First-principles data

With GGA-PBE, we obtain for orthorhombic zinc germanium nitride (No. 33) a calculated direct band gap of 1.948 eV. Experiment gives ZnGeN2 (Pna21) a band gap of 3.4 eV (beta-NaFeO2-type orthorhombic, powder, UV-vis diffuse reflectance).

With GGA-PBE, we obtain for MnCd3O4 (Pm-3m) (remark: not the ground state; without LO-TO splitting) a highest Γ-point phonon frequency of 388 cm^-1.

Calculations on ordered Cd₀.₄Zn₀.₆Te (No. 160) with GGA-PBEsol yield a frequency of the lowest Γ-point optical mode (negative values denote imaginary frequencies) of 22.90 cm^-1.

With GGA-PBEsol, we obtain for O₆Sb₂W (No. 41) (under biaxial strain of +2% in the (010) plane, other dimensions fixed) an average nearest-neighbor distance ⟨d_NN⟩ of 1.933 Å, a d_min(Sb–first shell) of 2.039 Å and a maximum first-shell Sb–neighbour separation r_max of 2.400 Å.

Calculations on LaNbO₆Pb₂ (No. 25) with SevenNet-l3i5 (machine-learned potential) yield a frequency of the lowest Γ-point optical mode (negative values denote imaginary frequencies) of -129.8 cm^-1.

Calculations on IrMn (No. 123) (+1.5% uniaxial deformation along [110]) with GGA-PBE (remark: doubtful) yield a net spin moment of 0.56 μB per atom.

With GGA-PBE, we obtain for zinc-blende gallium phosphide (No. 216) ((001) in-plane biaxial strain of -2%) an E_strain of 7.561 meV atom⁻¹ and a mean biaxial stress (tension positive) of -2.872 GPa.

With HSE06@PBE, we obtain for body-centered tetragonal zinc oxide a calculated energy band gap of 2.57 eV. Experimentally, ZnO (P63mc) has a band gap of 3.37 eV (300 K).

Calculations on CaNbO3 (Pm-3m) (at 20 GPa) with GGA-PBEsol yield a volume of 11.6 Å³/atom.

Calculations on AlN₃Sc₂ (No. 139) with WC (remark: doubtful: the gap is so narrow that the bands may be crossed or inverted) yield a calculated energy band gap of 0.10 eV.

With GGA-PBEsol, we obtain for AlIn₇P₆Sb₂ (No. 6) an enthalpy of formation of -0.16 eV per atom.

Calculations on ordered PbSe₀.₈₇₅Te₀.₁₂₅ (No. 12) ((100) in-plane biaxial strain of +1%) with MACE-MPA-0 (machine-learned potential) yield a volume of 31.2 Å³/atom.

Calculations on GeHf₃O₈ (No. 71) with WC yield an electron effective mass of 0.49 mₑ.

With rev-vdW-DF2, we obtain for MgO₂Sn (No. 36) (pressurized to 1 GPa) a directional harmonic mean hole mass ⟨1/m_h*⟩⁻¹ of 0.852 mₑ.

With GGA-PBEsol, we obtain for Cl₃Cs₂I₃Sn₂ (No. 115) a calculated energy band gap of 0.23 eV.

With TPSS, we obtain for SbSiSr (No. 146) (remark: doubtful: it includes the strain energy of another functional's geometry) an enthalpy of formation of -0.37 eV per atom.